Simulation summary

WMoAl10 in P312, +0.75% uniaxial strain along [1-100] by PET-OMat-S (machine-learned potential) -> energy relative to the unstrained structure 0.566 meV/atom, uniaxial normal stress (compression negative) 1.582 GPa
α-quartz SiO2 in P3221, at 3 GPa by GW (G0W0 from PBE) -> calculated energy gap 9.05 eV [experiment: SiO2 (quartz, P3121) at ambient pressure: band gap 9.0 eV (approximate)]
TaNbW$_2$ in No. 10, ε_[010] = -1.5%, uniaxial by PBE -> longest Ta bond length in the first coordination shell 2.827 Å, mean transverse normal strain 0.566 %
Mn$_3$CoCu$_2$Al$_6$ in No. 123, pressure: 20 GPa by PBEsol -> volume per atom 11.2 Å³/atom
CuInSe2 in P3m1, +1% biaxial strain in the (0001) plane by PBEsol -> energy relative to the unstrained structure 1.587 meV/atom, average in-plane stress (σ$_{xx}$ + σ$_{yy}$)/2 (tensile > 0) 1.116 GPa
Bi$_4$Se$_3$Te$_3$ in No. 5 by PBE (remark: doubtful: it includes the strain energy of another functional's geometry) -> formation energy per atom -0.19 eV/atom
rock-salt SnTe in No. 225 by revTPSS -> volume per atom 31.6 Å³/atom [experiment: volume 31.11 Å³/atom (diffraction)]
HfSeTe in No. 187 by PET-OMAD-S (machine-learned potential) (remark: doubtful: it includes the strain energy of another functional's geometry) -> formation energy per atom -0.94 eV/atom
Al$_2$NP in No. 160, ε_[1$\bar{1}$00] = +0.8%, uniaxial by BLYP -> volume per atom 16.2 Å³/atom
Hf$_2$TaSe$_6$ in No. 164, shear strain of +6.75% between the [11$\bar{2}$0] and [1$\bar{1}$00] directions by optB88-vdW -> calculated energy gap 0.00 eV
Ge$_7$C in No. 31 by LDA -> G$_{VRH}$ 58.94 GPa, modulus of elasticity (Hill average) 144.0 GPa, Poisson's ratio (Voigt–Reuss–Hill average) 0.222, H$_V$ (empirical estimate) 8.900 GPa, longitudinal sound speed in the polycrystalline material 5.372 km/s, polycrystalline shear wave velocity 3.213 km/s
CuNbO3 in Cmcm by PBE (remark: doubtful: it includes the strain energy of another functional's geometry) -> formation energy per atom -1.81 eV/atom
Hf$_2$ZrNb$_2$N$_5$ in No. 71, (001)-plane biaxial strain: +1.5% by PET-OMAD-S (machine-learned potential) -> volume per atom 11.3 Å³/atom
CdZnP2S6 in C2, +2% biaxial strain in the (001) plane, other dimensions held by PBE+D3(BJ) -> energy relative to the unstrained structure 6.453 meV/atom, average in-plane stress (σ$_{xx}$ + σ$_{yy}$)/2 (tensile > 0) 2.618 GPa
rutile VO$_2$ in No. 136, ε_[001] = +2%, uniaxial by r2SCAN+rVV10 -> mean density of states in a window of roughly ±0.2 eV centred on E$_F$ 0.466 states/eV per atom, DOS spin polarization near E$_F$ 100 %, largest single-site spin moment (m$_{max}$) 1.122 Bohr magnetons
BaCaZr$_2$O$_6$ in No. 123 by PBEsol -> volume per atom 14.2 Å³/atom